Ti2Si in I4/mcm, (211) surface | PBEsol | E_surf 2.38 J m-2
CuCd2InSe4 in No. 121 | r2SCAN+rVV10 | density ρ 5.69 g/cm3 | E_compound − E_competing phases 8 meV/atom | cohesive energy Ec 3.14 eV/atom
Fe3Ge2 in No. 166 | r2SCAN | lowest E_f (antisite pair) 2.29 eV
LaSbTe in No. 129 | r2SCAN+rVV10 | V/N 31.1 Å^3/atom
KNd2NbO6 in No. 12 | r2SCAN+rVV10 | modulus of rigidity 54 GPa | Young's modulus 140 GPa
Zr2GeN in No. 194, B_i | r2SCAN | interstitial boron binding energy -0.10 eV | volume occupied by a single inserted B atom 1.6 Å3 | M_tot(host cell + one B atom) − M_tot(host cell) 0.00 Bohr magnetons
CuGeAsTe in I212121 | HSE06 | calculated Eg 0.49 eV
Sm5TlGa2(102) in No. 140 | r2SCAN | E_surf 1.03 J m-2
Ba4BiAu7F32 in No. 1 | r2SCAN | magnetic moment 0.00 μB/atom
tritin tetroxide in No. 14 | r2SCAN, of the electrons alone, at long wavelengths | optical birefringence 0.132 | refractive index (RI) 2.369
Sb3Se2 in No. 12 | r2SCAN+D4 | E_exfol 26.2 meV Å⁻²
BaPd3Ag2 in No. 65 | r2SCAN | calculated Eg 0.00 eV
ordered Sc0.25Al0.75N in No. 6 | r2SCAN+rVV10 | density ρ 3.35 g/cm3 | E_compound − E_competing phases 148 meV/atom | cohesive energy Ec 6.00 eV/atom
ScMnOs in No. 74 | r2SCAN | magnetic moment 0.00 μB/atom
In6Se7 in No. 11 | HSE06 | calculated direct gap Eg^dir 0.31 eV | calculated band gap with SOC 0.30 eV [expt.: smallest direct gap 0.77 eV (300 K, microthermoreflectance), band gap 0.34 eV (monoclinic, In6Te7 type, indirect)]
CoV16Si7O56 in R-3 | r2SCAN | density ρ 3.03 g/cm3 | E_compound − E_competing phases 64 meV/atom | cohesive energy Ec 5.90 eV/atom
Cu3Ga(0001) in No. 194 | the study of adsorption in the RPA (on RPBE's orbitals and structures) | RPA energy of CO bound to a single surface atom minus that at its lowest-energy other site -0.06 eV
K2UOS3 in No. 71 | r2SCAN | V/N 25.8 Å^3/atom
YMnW2O8 in P2, neutral O vacancy, O-rich | r2SCAN+U | ΔEf 5.08 eV
cubic zirconium nitride | r2SCAN, from the Fermi surface | average plasma frequency 8.93 eV [expt.: ZrN (Fm-3m): plasma energy 8.07 eV (at room temperature, by spectroscopic ellipsometry, on an epitaxial film)]
t-hafnium oxide | r2SCAN | density ρ 10.57 g/cm3 | E_compound − E_competing phases 49 meV/atom | cohesive energy Ec 7.80 eV/atom [expt.: HfO2 (monoclinic, P21/c): cohesive energy 7.6959 eV per atom (0 K); HfO2 (phase not stated): density 10.01 g/cm³]
Ba2NbO(PO4)2F in No. 4 | HSE06 | calculated direct gap Eg^dir 4.83 eV | calculated band gap with SOC 4.82 eV
Hf5NiSn3 in No. 193, compare: mixture | RPBE against the same mixture relaxed again | RPBE energy relative to the mixture of competing phases 29 meV/atom
TaAl7 in Fm-3m | r2SCAN | V/N 16.0 Å^3/atom
LiCu6Au12 in R-3 | r2SCAN | modulus of rigidity 30 GPa | Young's modulus 85 GPa
Y16WMo15O48 in No. 2 | r2SCAN+U | density ρ 6.40 g/cm3 | E_compound − E_competing phases 15 meV/atom
Rb2PtAs2 in No. 63 | a learned potential, on slabs that it relaxed and DFT didn't | ⟨γ⟩_Wulff (MLIP-relaxed slabs, not DFT-relaxed) 0.37 J m-2 | percentage area of the dominant form in the equilibrium habit, from slabs optimised with a machine-learned interatomic potential and not DFT 39 % | Wulff shape flatness (MLIP-relaxed slabs, no DFT relaxation) 1 | elongation of the equilibrium crystal shape from slabs relaxed with a machine-learned potential rather than DFT 2.171 | sphericity of the equilibrium crystal shape from slabs relaxed with a machine-learning potential rather than DFT 0.85
Ba2LaO3 in No. 71 | r2SCAN | elongation of the equilibrium crystal shape 1.07 | Wulff shape flatness 1.043 | proportion of the equilibrium particle surface occupied by the dominant facet type 31 % | ⟨γ⟩_Wulff 0.48 J m-2 | 5 nm particle formation energy -2.789 eV/atom | degree of sphericity of the equilibrium crystal habit 0.90
Cu3In2GaSe6 in No. 5 | r2SCAN | density ρ 5.65 g/cm3 | E_compound − E_competing phases 4 meV/atom | cohesive energy Ec 3.43 eV/atom
Ca2Rh2Zn in No. 71 | r2SCAN | modulus of rigidity 30 GPa | Young's modulus 81 GPa
In2TeSe4 in I4/m, Ta on Te's site | r2SCAN+rVV10, against HSE06's band edges | donor transition level below the conduction band minimum 0.81 eV | acceptor level position above Ev 1.99 eV | depth of the defect's deepest level from the nearer band edge 0.91 eV
BaNi4O8 in No. 166 | r2SCAN+U | formation energy from the elements -1.25 eV/atom